| Compound | Symmetry | System | Functional | Remark | Computed min. direct gap [eV] | lab value |
|---|---|---|---|---|---|---|
| In$_3$Ga$_2$As$_5$(11$\bar{2}$0) slab | Cm | 6.3 Å thick | WC | - | 0.720 | - |
| InAlSb$_2$(11$\bar{2}$0) slab | P3m1 | 6.7 Å thick | HSE06@PBE | - | 1.523 | - |
| hexagonal diamond Si(10$\bar{1}$0) slab | - | H-terminated 13.3 Å slab | DFT (LDA) | - | 0.697 | bulk Si (Fd-3m): smallest direct gap 3.4 eV (300 K) |
| monoclinic InSe | - | 2D sheet, N = 3 layers | PBE+D3(BJ) | - | 1.422 | bulk InSe (rhombohedral, R3m): smallest direct gap 1.35 eV |
| B-Ta$_2$O$_5$(001) slab | - | 8.0 Å thick | DFT (r2SCAN) | - | 3.465 | bulk Ta2O5 (Amm2): band gap 4.0 eV (powder, diffuse reflectance) |
| SrSnP | - | film, in (001) orientation,, slab thickness of about 9 Å, indexed in the ordered cell, Sn atoms nearest the surface replaced with In | WC | doubtful: the gap is so narrow that the bands may be crossed or inverted | 0.632 | - |
| wulfenite (PbMoO4) | I41/a | (001) surface, 12.0 Å film | B3LYP | - | 4.228 | - |
| B1 PbSe(001) slab | - | 12.2 Å thick | DFT (PBE) | - | 0.914 | bulk PbSe (rocksalt, Fm-3m): smallest direct gap 0.29 eV (300 K, direct) |
| HfSn$_2$Se$_6$ | C2/m | 2D sheet, N = 2 layers | HSE06@PBE | - | 1.482 | - |
| ScSbSe2Te | R3m | sheet, 1 layer | hybrid DFT (HSE06) | - | 0.960 | - |
| chalcostibite CuSbS$_2$ | Pnma | - | hybrid DFT (HSE06) | - | 1.713 | smallest direct gap 1.45 eV (powder, diffuse reflectance) |
| InAs(001) slab | Pa$\bar{3}$ | 3.7 Å thick | DFT (r2SCAN) | - | 2.136 | bulk InAs (sphalerite, F-43m): band gap 0.36 eV (at Γ) |
| Y$_2$Sc$_3$N$_5$ | - | film, in (100) orientation,, around 10 Å thick, {211} surface in the parent cubic setting | DFT (PBE) | - | 0.382 | - |
| M'-type YTaO$_4$(010) slab | - | 10.8 Å thick | DFT (PBEsol) | - | 4.181 | bulk YTaO4 (C2/c): optical gap 5.0 eV (single crystal, absorption edge from Tauc plots of polarized transmittance) |
| Na2Mg2SbAs | Pmma | (110) surface, 9.0 Å film | hybrid DFT (HSE06) | - | 1.531 | - |
| HfSnS3Se | Cm | sheet, 1 layer | vdW-DF-cx | doubtful: the gap is so narrow that the bands may be crossed or inverted | 0.875 | - |